First-principles data

TiFeCo₄ (space group F4̄3m) / DFT (PBEsol) (remark: doubtful) / net moment 1.22 μB/atom
Cr2Ga2S5 (space group P63/mmc) / r2SCAN+rVV10 / net moment 0.88 μB/atom
LuMn6Se8 (space group Fm-3m), +2% uniaxial strain along [111], other dimensions held / DFT (PBEsol) (remark: not the ground state) / net moment 1.72 μB/atom
Ag₃Mn₃VS₈ (space group R3̄m) / DFT (PBEsol) / net moment 0.79 μB/atom
Zr₃Ti₂VCu₂ (space group C2) / DFT (r2SCAN) / net moment 0.19 μB/atom
PtNO₂F₆ (space group Cmmm) / SCAN / net moment 0.10 μB/atom
CaNiO₃ (space group Pm3̄m) / MN15-L (remark: doubtful) / net moment 0.14 μB/atom
MnPt5 (space group Amm2) / DFT (r2SCAN) (remark: doubtful: a missing or small moment may come from starting with too little spin, or none) / net moment 0.00 μB/atom
MnIr₂Ge (space group Fm3̄m) / rSCAN / net moment 1.25 μB/atom
SrPr2Sc2O7 (space group I4/mmm) / GAM / net moment 0.33 μB/atom
HfVSe₃Te (space group P3m1) / hybrid DFT (HSE06) / net moment 0.24 μB/atom
FeMnCo₂Pt₈ (space group P3̄1m) / DFT (r2SCAN) / net moment 1.16 μB/atom
Fe₂Rh₅Pt (space group I4/mmm) / TPSS / net moment 0.98 μB/atom
Pt₄Co₂PdNi (space group Amm2) / DFT (PBEsol) / net moment 0.79 μB/atom
NiTeMoO₆ (space group P2₁2₁2) / hybrid DFT (HSE06) (remark: not the ground state) / net moment 0.22 μB/atom
TaNbMn₂Ni₄ (space group P4/mmm) / DFT (PBEsol) / net moment 0.57 μB/atom
ordered Fe₃Si₀.₅Ge₀.₅ (space group P4/mmm), ferromagnetic order / rMGGAC / net moment 1.74 μB/atom
pyrochlore Y₂V₂O₇, (111) biaxial strain, ε = +0.75% / DFT (PBEsol) / net moment 0.18 μB/atom
LaGd2SnO (space group P4/mmm) / PBEsol+SOC (remark: not the ground state) / net moment 2.82 μB/atom
layered LiCrO₂ (space group R3̄m) / WC (remark: not the ground state) / net moment 0.75 μB/atom
Mn₃GaVSe₈ (space group R3m), (0001) biaxial strain, ε = +1% / DFT (r2SCAN) (remark: doubtful) / net moment 0.54 μB/atom
Fe₅B₂Si (space group I4/mcm), under an applied pressure of 12 GPa / BEEF-vdW / net moment 0.97 μB/atom; vs measured: Fe5B2Si (tetragonal Cr5B3-type, I4/mcm) at ambient pressure: saturation moment per atom 1.169 μB (powder, 10 K, M(H) magnetisation)
D019 Fe₃Ga (space group P6₃/mmc), up-up-down spin configuration / PBEsol+SOC / net moment 0.27 μB/atom
Co₂FeAl (space group Fm3̄m), (110) biaxial strain, ε = +0.8% / DFT (PBEsol) / net moment 1.24 μB/atom; vs measured: unstrained Co2FeAl (Fm-3m): saturation moment per atom 1.32 μB (low temperature compared to Tc, SQUID magnetometry)
U2Ir2Ga (space group P4/mbm) / PBEsol+SOC / net moment 0.11 μB/atom
MnSn2 (space group I4/mcm), +2.4% biaxial strain in the (110) plane / DFT (PBEsol) / net moment 0.74 μB/atom
K₂BaMnV₂O₈ (space group P3̄m1) / hybrid DFT (HSE06) / net moment 0.36 μB/atom
Sr₂CrNbO₆ (space group C2/m), ferromagnetic order / mTASK / net moment 0.30 μB/atom
SrCuO₂ (space group Cmcm) / mBEEF / net moment 0.24 μB/atom
Pt₅NiCu₄ (space group P4/mmm) / TASK / net moment 0.19 μB/atom
GdCu₂O₄ (space group I4₁/a) / PBEsol+SOC / net moment 1.11 μB/atom
Pu₂O₂S (space group P3̄m1), ε = +2.4% along [0001], all other strain components zero / WC / net moment 2.00 μB/atom